DFT results

KCrSn2O6 (Pm, no. 6) by r2SCAN+U -> density 4.45 g cm⁻³, energy above the convex hull of competing phases 92 meV atom⁻¹
rock-salt SrS by HSE06 -> calculated bandgap 3.44 eV; vs measured: band gap 4.32 eV (an indirect gap, at an unstated temperature)
LuAuSi (F-43m, no. 216) by r2SCAN -> formation energy -0.72 eV/atom
WNi2Ir (Cmcm) by r2SCAN -> net magnetic moment μ 0.00 μB/atom